Simulation summary

* GaAlPSb in Pmm2: PET-OMat-S+D3(BJ) (machine-learned potential) lowest optical phonon at the zone centre (negative if imaginary) 71.47 cm⁻¹
* YSc₂AlN₄ in I4/mmm: PBEsol calculated smallest direct gap 0.276 eV
* Ge₅S₄Se in I4/mmm: LDA density 4.952 g/cm³, mean distance to the nearest neighbour 2.624 Å, lattice constant a 3.784 Å, lattice constant c 26.72 Å, mean distance from the Ge site to its 6 nearest neighbours 2.674 Å
* BaHfAl₄ in F4̄3m, -1% (111) biaxial strain: MACE-MPA-0 (machine-learned potential) volume 20 Å³/atom
* MgZnSn₂O₆ in R3: vdW-DF-cx calculated smallest direct gap 1.911 eV
* HfZrV₂Si₄ in Pmm2: r2SCAN longest distance from Si to its first shell of neighbours 3.024 Å
* LiAg₃ in P6₃/mmc: revPBE calculated band gap 0.0 eV
* MgSiO₃ in R32, -2.4% [11̄00] uniaxial strain: rigid-ion Morse (force field) volume 9 Å³/atom; vs measured: unstrained MgSiO3 (Pbca): volume = 10.41 Å³/atom (diffraction)
* YTaCu₂Si₄ in P4mm: PBEsol volume 15 Å³/atom
* Cd₃ZnSe₄ in Pm, uniaxially strained by +2.4% along [100], zero transverse strain: LDA hole mass (harmonic mean over directions) 0.135 m_e, energy relative to the unstrained cell 4.534 meV/atom, uniaxial stress, positive in tension 2.313 GPa
* InGaAl₂P₄ in P4̄2m, uniaxially strained by -3.6% along [001], zero transverse strain: PBEsol+SOC calculated smallest direct gap 1.562 eV
* B3As2Sb in Imm2, Cm order: PBE energy relative to the Imm2 order 0.001 meV/atom
* Si₂C₃ in I4̄m2: Tersoff (force field) volume 9 Å³/atom
* GeSiO4 in P21/c, -1.5% uniaxial strain along [001]: rigid-ion Morse (force field) energy relative to the unstrained cell 2.489 meV/atom, uniaxial stress, positive in tension -5.951 GPa
* β-Ge₃N₄ in P6₃/m, +1.2% (0001) biaxial strain: PBEsol volume 13 Å³/atom
* CaNbO₂S in P4/mmm: LDA formation energy -2.5 eV/atom
* Bi3SbTe6 in R3m: GFN1-xTB (tight binding) volume 30 Å³/atom
* 3C-SiC in F-43m, +1.5% uniaxial strain along [110], other dimensions held: PW91 hole mass (harmonic mean over directions) 0.498 m_e; vs measured: unstrained SiC (3C, F-43m): hole mass = 0.45 m_e
* PbBrI in P3m1, +0.8% (0001) biaxial strain: rev-vdW-DF2 lowest optical phonon at the zone centre (negative if imaginary) 60.39 cm⁻¹
* SnMoS₄ in P6̄m2, -2.4% (0001) biaxial strain: PBEsol0 calculated band gap 1.4 eV
* Zn₂As₂O₇ in C2/m: PBEsol hole mass (harmonic mean over directions) 1.821 m_e
* In3P2Sb in I-4m2: LDA formation energy -0.1 eV/atom
* rock-salt PbTe: SevenNet-l3i5 (machine-learned potential) volume 35 Å³/atom; vs measured: volume = 33.61 Å³/atom (298 K, diffraction)
* Cr2FeRuN in P4/mmm: PBE elastic constant C33 560.0 GPa, elastic constant C44 143.7 GPa
* ScIn₂Bi₂As in P6̄m2: PBE calculated band gap 0.0 eV
* B1 LiH, -1% [111] uniaxial strain: LDA lowest optical phonon at the zone centre (negative if imaginary) 661.9 cm⁻¹, mean electronic relative permittivity 5.031; vs measured: unstrained LiH (Fm-3m): electronic permittivity = 3.61
* Ga₂AlN₃ in R3: r2SCAN mean electron effective mass 0.24 m_e
* Hf2ZrSe6 in Immm: PBEsol formation energy -1.0 eV/atom
* Pb4SiC3 in P3m1, at 4 GPa: rev-vdW-DF2 change in volume -7.036 %
* GeSi5N8 in Pm: MACE-MPA-0 (machine-learned potential) formation energy -1.0 eV/atom
* GeZnO₂ in P4/nmm: PBE (remark: doubtful: it includes the strain energy of another functional's geometry) formation energy -1.0 eV/atom
* Ag₂CoSi₂O₆ in Fdd2: PBE+U volume 14 Å³/atom